Crystal	Space group	System	Theory	Remark	Result	measured
ZrTe2	-	sheet, +0.5% uniaxial strain along a shortest lattice vector	PBE	-	average nearest-neighbour interatomic distance 2.910 angstrom; thickness between the outermost atoms 3.598 angstrom; min. Te–1NN distance 2.910 angstrom; d_max from Te to its first coordination shell 2.913 angstrom; in-plane transverse strain -0.075 %	-
K4ZnSb2	C2221	-	r2SCAN	doubtful	harmonic mean of the directional hole effective masses 1.118 m_0	-
HfGeSi2O8	Pmmm	-	r2SCAN	-	effective mass of electrons 0.59 m_0	-
KAgBr2	P-3m1, #164	in the KAgCl2 lattice	r2SCAN	-	harmonic mean of the directional hole effective masses 0.963 m_0	-
TiMo	Pm-3m, #221	-	PET-MAD-S 1.6 (machine-learned potential)	-	cell volume per atom 16 Å³/atom	-
Ni2AlO4	Fd-3m, #227	-	PBEsol	doubtful	DOS within ~0.4 eV of E_F 0.509 states/eV per atom	-
Ti2TaNbSi8	Cm, #8	ε_[001] = +0.5%, uniaxial	PBEsol	-	cell volume per atom 14 Å³/atom	-
GST124	R-3m, #166	-	WC	-	cell volume per atom 30 Å³/atom	-
LiCo2F7	C2/c, #15	-	PBE+U	-	cell volume per atom 11 Å³/atom	-
Sr2ZnN2	I4/mmm, #139	+2% (100) biaxial strain, out-of-plane dimension fixed	LDA	doubtful	harmonic mean of the directional hole effective masses 0.693 m_0	-
NaBaHfBiO6	F-43m, #216	-	PBE	doubtful	harmonic mean of the directional hole effective masses 1.475 m_0	-
InGa6AlN8	Pm, #6	(010) biaxial strain, ε = +1%	GFN1-xTB (tight binding)	-	E_strain 1.540 meV per atom; average in-plane stress (tensile positive) 1.837 GPa	-
CaMnS2	I41/amd, #141	-	PBE	doubtful	harmonic mean of the directional hole effective masses 0.658 m_0; max. atomic spin moment m_s 4.282 μ_B	-
L12 ScPd3	-	-	PET-OMAD-S (machine-learned potential)	-	cell volume per atom 15 Å³/atom	volume = 15.63 Å³/atom (diffraction)
CdI2-type hafnium diselenide	-	ε_[11-20] = -0.5%, uniaxial	PBEsol0	-	theoretical min. direct gap 2.780 eV	unstrained HfSe2 (1T, P-3m1): smallest direct gap = 2.02 eV (reflectivity)
Ag2AuSn	Pmmn, #59	-	PBEsol	-	theoretical bandgap energy 0.0 eV	-
ZrFeAs	Pnma, #62	-	PBE	-	ΔE_f -0.8 eV per atom	-
CoPt2NiGe4	Pm, #6	-	MACE-MPA-0 (machine-learned potential)	-	ΔE_f -0.4 eV per atom	-
MgZnO2	R3m	-0.8% biaxial strain in the (0001) plane	PBE	-	lattice constant a 3.244 angstrom; lattice constant c 15.99 angstrom; crystal density 4.158 g/cc; average nearest-neighbour interatomic distance 1.985 angstrom; min. O–1NN distance 1.976 angstrom; d_max from O to its first coordination shell 2.005 angstrom	-
rock-salt InN	Fm-3m	+2.4% biaxial strain in the (001) plane, other dimensions held	MACE-MPA-0 (machine-learned potential)	without LO-TO splitting	ω_max(Γ) 217 cm⁻¹	InN (F-43m): highest zone-centre phonon = 457 cm⁻¹ (film, Raman scattering)
cubic perovskite lanthanum aluminum oxide	-	(001) biaxial strain, ε = +2.4%	PBE	-	theoretical bandgap energy 3.1 eV	unstrained LaAlO3 (R-3c): band gap = 5.6 eV (single crystal, optical measurement)
GaAlN2	Pmn21, #31	+3% (100) biaxial strain, out-of-plane dimension fixed	MACE-MPA-0 (machine-learned potential)	-	E_strain 25.02 meV per atom; average in-plane stress (tensile positive) 11.48 GPa	-
HfTi3O8	Cm, #8	(001) biaxial strain, ε = -3.6%	PET-MAD-S 1.6+D3(BJ) (machine-learned potential)	-	cell volume per atom 12 Å³/atom	-
SrFe2P2O8	R-3, #148	-	r2SCAN	-	max. atomic spin moment m_s 3.660 μ_B	-